* MgInGaTe4 (I-4, #82), point defect Ga_In⁰, cell size N_atoms = 35: hybrid DFT (HSE06) calculated widest gap near the Fermi level 2.160 eV, calculated gap between filled and empty levels 2.160 eV
* PtCu (Pmc2_1, #26), point defect Au_Pt (next to 9 Cu and 3 Pt), on 1 of 12 sublattice sites: HSE12 density of states within about 0.4 eV of the Fermi level 0.368 states/eV per atom
* MoIr3O8 (R-3), neutral O vacancy (next to 3 Ir), 24-atom cell: DFT (PBEsol) density of states within about 0.4 eV of the Fermi level 0.349 states/eV per atom
* Sc6Sb3AsSe2 (C2/m, #12), (010) face, film 11.8 angstroms in thickness: TASK work function 3.16 eV
* ordered CsSrAs0.5Sb0.5 (P4mm, #99): DFT (LDA) calculated widest gap near the Fermi level 0.873 eV, calculated gap between filled and empty levels 0.873 eV
* IrAsTe (P2_13, #198), (001) face, film 9.2 angstroms in thickness: mBEEF calculated smallest direct gap 0.415 eV
* ordered Ba0.5Ca0.5AgZn (P-3m1, #164), (11-20) face, film 9.3 angstroms in thickness: HSEsol+SOC work function 3.00 eV
* IrRh (Pmmn), (001) surface, 10.8 Å film: SevenNet-l3i5 (machine-learned potential) surface energy 1.99 J/m²
* ordered In0.8Ga0.2As0.4Sb0.6 (Imm2, #44), (010) face, film 8.9 angstroms in thickness: DFT (PBEsol) surface energy 0.47 J/m²
* GeO, Al substituting for Ge in a sheet, 25% Al: LAK (remark: doubtful) electron affinity 2.96 eV
* Ti3Ta2Nb2Ru7 (Pm, #6): hybrid DFT (HSE06) density of states within about 0.4 eV of the Fermi level 0.324 states/eV per atom
* Sr4PSe2 (Cmcm, #63), point defect As_P, on 1 of 6 sublattice sites: TM density of states within about 0.4 eV of the Fermi level 0.453 states/eV per atom
* Zr3RuRh2 (P4/mmm), Pd substituting for Ru, 1 in 4: DFT (LDA) (remark: doubtful: it includes the strain energy of another functional's geometry) substitution energy 0.20 eV
* LiSc2BiO6 (R3), neutral Cu interstitial, 40-atom cell, from the pure elements: DFT (PBEsol) formation energy 0.40 eV
* copper sulphate (P-42c, #112): mBEEF density of states within about 0.4 eV of the Fermi level 0.153 states/eV per atom, spin polarisation near the Fermi level -62.84 %, largest spin moment on one atom 0.732 μB; vs experiment: CuSO4 (Pnma): ordered moment = 1 μB (for Cu, roughly, by neutron diffraction)
* Ni5GeAs2, (001) slab, film thickness ~11 Å, plane indexed on the ordered lattice, Bi replacing the outermost As atoms: DFT (r2SCAN) density of states within about 0.2 eV of the Fermi level 0.537 states/eV per atom
* ordered In1.5Ga0.5NAs (Amm2, #38), point defect Si_Ga, on 1 of 4 sublattice sites: r2SCAN+SOC density of states within about 0.4 eV of the Fermi level 0.096 states/eV per atom
* CaLa2CoBi (P4/mmm, #123), point defect Bi_i⁰, cell size N_atoms = 30: DFT (r2SCAN) density of states within about 0.4 eV of the Fermi level 0.574 states/eV per atom
* In3Se4 (C2/m, #12): DFT (PBEsol) density of states within about 0.2 eV of the Fermi level 0.213 states/eV per atom
* ordered Mg0.5Zn1.5SnO4 (C2/m, #12), point defect N_O (next to 1 Mg, 2 Sn and 1 Zn), on 1 of 16 sublattice sites: DFT (PBEsol) substitution energy 4.87 eV
* Y2IrIn (P4/mmm, #123): DFT (r2SCAN) lattice constant a 3.468 Å, lattice constant c 7.758 Å
* Y2Ir3AuSi4 (C222, #21): SOGGA density of states within about 0.4 eV of the Fermi level 0.524 states/eV per atom
* Sc5Au4In (P4/mmm, #123), (101) face, film 13.2 angstroms in thickness: DFT (PBEsol) work function 3.82 eV
* In5Al2As7 (I-4m2, #119), point defect Hg_In (site 1 of 3), on 1 of 10 sublattice sites: RS-DDH calculated gap between filled and empty levels 0.000 eV